Within HSE06 hybrid DFT, VGaO4 (Cmcm) is found to have a calculated band-gap energy of 4.76 eV.
ZnFe4Ta2Ge (P4/mmm) was studied in HSE06 hybrid DFT, where its calculated band-gap energy equals 0.00 eV.
RbCl5 (Cm) was studied in HSE06 hybrid DFT, where its calculated band-gap energy equals 3.26 eV.
Within r2SCAN meta-GGA, Ga2Hg3Mg6 (Ibam) is found to have a calculated band-gap energy of 0.00 eV.
Na6Mg2C4O16S (Fd-3) was studied in r2SCAN meta-GGA, where its calculated band-gap energy equals 5.29 eV.
Within GW (G0W0 from r2SCAN), monoclinic TaRbO3 (C2/m) is found to have a calculated band-gap energy of 5.85 eV.
Zn2CaN2 (P-3m1) was studied in DD-RSH-CAM with spin-orbit coupling, where its calculated band-gap energy equals 2.10 eV. Experimentally, it has a band gap of 1.92 eV (trigonal, isostructural to CaMg2N2, ceramic, 300 K, photoluminescence).
Bi3AgK (I4mm) was studied in r2SCAN meta-GGA, where its calculated band-gap energy equals 0.00 eV.
ZnY2O2 (I4/mmm) was studied in r2SCAN meta-GGA, where its calculated band-gap energy equals 0.00 eV.
Within HSE06 hybrid DFT, BaThS3 (Cmcm) is found to have a calculated band-gap energy of 2.81 eV.
Within DD-r2SCANH with spin-orbit coupling, Ca5Na2I12 (P-1) is found to have a calculated band-gap energy of 5.85 eV.
GaLuSeS (R3m) was studied in r2SCAN meta-GGA, where its calculated band-gap energy equals 1.24 eV.
Within HSE06 hybrid DFT, Ca2NBr (R-3m) is found to have a calculated band-gap energy of 3.52 eV.
Within r2SCAN+rVV10, Ga2SrI4 (Cmcm) is found to have a calculated band-gap energy of 1.47 eV.
Within HSE06 hybrid DFT, PbFCl-type BaHBr is found to have a calculated band-gap energy of 4.18 eV.
fluorite-type SrBr2 was studied in HSE06 hybrid DFT, where its calculated band-gap energy equals 5.32 eV.